- NaLiBe2As2 (space group P-3m1): optB86b-vdW calculated direct gap Eg,dir 1.929 eV
- Sc2YAlN4 (space group P3m1), on the lattice of Sc2InAlN4: HSE06 calculated direct gap Eg,dir 4.094 eV
- BaMgOPo (space group P6_3mc), +3% biaxial strain parallel to (0001): HSE06 calculated direct gap Eg,dir 2.612 eV, energy difference ΔE with respect to the unstrained lattice 12.85 meV/atom, avg. in-plane stress (+ = tension) 2.331 GPa
- B3P2Sb (space group Imm2), at 2 GPa: r2SCANh calculated direct gap Eg,dir 1.467 eV
- SC16 GaAs (space group Pa-3): r2SCANh calculated direct gap Eg,dir 0.158 eV [expt.: GaAs (zincblende, F-43m): band gap = 1.42 eV (300 K, spectroscopic ellipsometry)]
- Ca2SnO4 (space group Pbam), -3% biaxial strain parallel to (001): PBEsol calculated direct gap Eg,dir 2.878 eV [expt.: unstrained Ca2SnO4 (Pbam): band gap = 5.05 eV]
- Cs2CaH2F2 (space group I4/mmm), P = 1 GPa: PBEsol calculated direct gap Eg,dir 3.325 eV
- SrSnS3 (space group R-3c): PBEsol+D3 calculated direct gap Eg,dir 0.342 eV
- CaTi2O4-type MgAl2O4, uniaxial [100] strain of +0.75%: HSE06 calculated direct gap Eg,dir 7.096 eV
- PbClI (space group Pnma): evGW0@PBEsol calculated direct gap Eg,dir 3.584 eV
- TiS3 (space group Cmcm): rev-vdW-DF2 calculated direct gap Eg,dir 0.213 eV [expt.: TiS3 (P21/m): optical gap = 1.0 eV (rounded literature value)]
- double perovskite Ba2ScTaO6: HSE06 calculated direct gap Eg,dir 4.698 eV [expt.: band gap = 4.66 eV (powder, diffuse reflectance)]